| Compound | Space group | Case | lab value | Method | Remark | Result |
|---|---|---|---|---|---|---|
| Sr2NbO4 | I4/mmm | at 5 GPa | - | AM05 | - | density of states N(E) averaged over approximately E_F ± 0.2 eV 0.392 states/eV per atom |
| Y2O2Te | I4/mmm | +0.8% biaxial strain parallel to (110) | - | HSE06 hybrid DFT | - | theoretical electronic band gap 1.66 eV |
| Zn4SeSPo2 | I-4 | - | - | HSE06 hybrid DFT | without LO-TO splitting | highest phonon wavenumber at q = 0 (without LO–TO splitting) 276 1/cm |
| SrCdOTe | Cmc21 | - | - | MS2 | doubtful: it includes the strain energy of another functional's geometry | formation energy per atom -1.55 eV per atom |
| β-Al2TiO5 | - | +0.75% biaxial strain parallel to (100) | - | r2SCAN meta-GGA | - | strain energy per atom 1.003 meV atom⁻¹; ⟨σ_∥⟩ (tension positive) 2.075 GPa |
| Co2NiCdN | P4/mmm | - | - | DFT (PBEsol) | - | softest optical mode frequency at q = 0 (negative if unstable) 147.2 1/cm |
| LaInOSe2 | P4/nmm | - | - | DFT (PBEsol) | - | softest optical mode frequency at q = 0 (negative if unstable) -27.42 1/cm |
| HfPbSi2O8 | I-4m2 | - | - | r2SCAN meta-GGA | - | formation energy per atom -2.67 eV per atom |
| BaTlO6I | P312 | - | - | r2SCAN meta-GGA | - | static dielectric constant κ 11.8 |
| CdSnAsSb | R3m | - | - | DFT-LDA | - | volume per atom 30.0 A^3/atom |
| NiAs-type AlAs | P6_3/mmc | - | AlAs (F-43m): volume 22.67 Å³/atom (diffraction) | GFN1-xTB (tight binding) | doubtful: it relaxed to a cell whose proportions differ from the given one's by over 8% | volume per atom 16.7 A^3/atom |
| TaMo4CN4 | P3m1 | - | - | DFT (PBEsol) | - | volume per atom 10.1 A^3/atom |